Formula & Space group & System & experiment & Theory & Remark & Computed E_g (direct) [eV] \\
\hline
Mg₂STe(11-20) surface & #156 & t_film = 8.6 Å & - & PBEsol & - & 2.511 \\
SiGeO₄(010) surface & #65 & t_film = 15.5 Å & - & HSE06@PBE & - & 3.890 \\
ZrTiO₄(100) surface & #119 & t_film = 5.8 Å & bulk ZrTiO4 (alloy, Pbcn): band gap = 3.65 eV (diffuse reflectance at room temperature) & HSE06 & - & 4.455 \\
HfGeO4 & Cmmm & (100) surface, 9.8 Å film & - & HSE06@PBE & - & 2.421 \\
CsBrF & I4/mmm & (110) surface, 6.1 Å film & - & HSE06@PBE & - & 4.001 \\
Si(001) surface & #12 & 17.3 Å layer with hydrogen surface passivation & bulk Si (Fd-3m): smallest direct gap = 3.37 eV (0 K, at Gamma point) & LDA & - & 0.919 \\
SnSSe & #10 & two-dimensional crystal, layer number N = 1 & - & HSE06@PBE & - & 1.634 \\
ScGaN2 & R-3m & (10-10) surface, 5.4 Å film & - & HSE03 & doubtful: the cells may differ in a second way, such as a distortion that only some of them made, so their differences needn't come from the stated change & 1.500 \\
BiSbSe₃ & #160 & two-dimensional crystal, 3-layer-thick film & - & HSE06 & - & 0.557 \\
Zr₂Se₃S & #8 & two-dimensional crystal, layer number N = 1 & - & PBE0@PBE & - & 2.051 \\
Mg2ZnSTe2 & P3m1 & (11-20) surface, 8.7 Å film & - & HSE06@PBE & - & 2.713 \\
In₃Ga₂AsSb₄(11-20) surface & #160 & t_film = 6.8 Å & - & PBE & - & 0.600 \\
wurtzite GaN(10-10) surface & - & t_film = 8.3 Å & bulk GaN (wurtzite, P63mc): band gap = 3.4 eV (optical) & GLLB-SC & - & 3.161 \\
In₄AlGaAs₆ & #8 & - & - & HSEsol & - & 0.703 \\
GeO₂ & - & (101)-oriented film, ~7 Å thick, outermost O replaced by S & - & LDA & - & 0.994 \\
HfO2 & P42/nmc & (100) surface, 7.1 Å film & bulk HfO2 (phase not stated): smallest direct gap = 5.9 eV & HSE06@PBE & - & 5.566 \\